First-principles data

DFT (PBE) gives SrAl2HfO6 in R32 a lattice constant a of 5.317 angstrom, a cell parameter along the c axis of 12.92 angstrom, a volumetric mass density of 6.553 g/cc and a mean distance to the closest neighbouring atom of 1.977 angstrom. Tersoff (force field) gives ZB gallium monoarsenide (under biaxial strain of -1.5% in the (001) plane) an E(ε) − E(0) of 4.425 meV per atom and a mean biaxial stress (tension positive) of -2.139 GPa. DFT-LDA predicts that rhombohedral Sb in R-3m (at 8 GPa) has a theoretical bandgap energy of 0.0 eV. In experiments on Sb (amorphous) at ambient pressure, the band gap is 0.1 eV. DFT (PBE) predicts that PtNi3SiGe3 in Pm (-2.4% uniaxial strain along [001]) has a lattice constant a of 5.454 angstrom, a unit-cell parameter b of 3.556 angstrom, a cell parameter along the c axis of 5.792 angstrom, a volumetric mass density of 9.122 g/cc, a mean distance to the closest neighbouring atom of 2.376 angstrom and a shortest Pt–neighbor distance in the first coordination shell of 2.456 angstrom. DFT (PBEsol) predicts that Ti2N2O in Cmc21 has a lattice constant a of 10.03 angstrom, a unit-cell parameter b of 5.980 angstrom, a cell parameter along the c axis of 5.427 angstrom, a volumetric mass density of 2.853 g/cc and a mean distance to the closest neighbouring atom of 1.843 angstrom. DFT (PBEsol) predicts that PbSrHfTiO6 in F-43m (remark: doubtful) has a hole effective mass (harmonic mean over directions) of 1.434 m_0. PET-MAD-S 1.6 (machine-learned potential) gives rock-salt RbF in Fm-3m (-3% biaxial strain in the (110) plane) (remark: without LO-TO splitting) an ω_max(Γ) of 207 cm-1. In experiments on unstrained RbF (Fm-3m), the highest zone-centre phonon is 156 cm⁻¹ (far-infrared reflection). DFT (PBEsol) predicts that ordered NiGe0.5Si0.5 in Pmc21 (+3% [100] uniaxial strain, lateral dimensions fixed) has a theoretical bandgap energy of 0.0 eV.